{"formula": "orthorhombic Mn2Co2N", "sg": "#65", "xc": "MACE-MPA-0 (machine-learned potential)", "average volume per atom [Å³ per atom]": 10.5}
{"formula": "tetragonal WO2", "sg": "#141", "experimental value": "WO2 (P21/c): volume = 11.09 Å³/atom (diffraction)", "xc": "r²SCAN", "average volume per atom [Å³ per atom]": 10.8}
{"formula": "monoclinic Sc5Al2N7", "sg": "#12", "xc": "SevenNet-l3i5 (machine-learned potential)", "average volume per atom [Å³ per atom]": 10.7}
{"formula": "rhombohedral HfSnS4", "sg": "#166", "xc": "GGA-PBE", "average volume per atom [Å³ per atom]": 22.3}
{"formula": "tetragonal MgBr2", "sg": "#136", "xc": "GGA-PBEsol", "average volume per atom [Å³ per atom]": 26.3}
{"formula": "tetragonal Mn6Cd2CN", "sg": "#123", "xc": "GGA-PBE", "average volume per atom [Å³ per atom]": 13.0}
{"formula": "tetragonal Fe2Co3Ni3", "sg": "#115", "case": "+0.75% equibiaxial strain in (001)", "xc": "MACE-MPA-0 (machine-learned potential)", "average volume per atom [Å³ per atom]": 11.3}
{"formula": "ZrTi3Si8", "sg": "C222", "case": "+1% uniaxial strain along [100]", "xc": "PET-OMat-S (machine-learned potential)", "average volume per atom [Å³ per atom]": 14.9}
{"formula": "Na2SO4-III", "experimental value": "volume = 12.57 Å³/atom (diffraction)", "xc": "PET-OMat-S (machine-learned potential)", "average volume per atom [Å³ per atom]": 13.0}
{"formula": "NbP", "sg": "P-6m2", "xc": "SCAN", "average volume per atom [Å³ per atom]": 15.9}
{"formula": "hexagonal RbVCl3", "sg": "#194", "experimental value": "volume = 25.77 Å³/atom (diffraction)", "xc": "GGA-PBE", "average volume per atom [Å³ per atom]": 27.6}
{"formula": "rhombohedral TiMoN2", "sg": "#166", "xc": "GGA-PBEsol", "average volume per atom [Å³ per atom]": 9.6}
{"formula": "orthorhombic CdIn2Se4", "sg": "#40", "xc": "GGA-PBEsol", "average volume per atom [Å³ per atom]": 28.3}
{"formula": "rhombohedral Al4C2Ge", "sg": "#160", "xc": "GGA-PBE", "average volume per atom [Å³ per atom]": 14.6}
{"formula": "NbWAl10", "sg": "P312", "case": "+2% biaxial strain in the (0001) plane", "xc": "GGA-PBE", "average volume per atom [Å³ per atom]": 16.4}
{"formula": "trigonal Ca3P2", "sg": "#164", "xc": "GGA-PBEsol", "average volume per atom [Å³ per atom]": 25.3}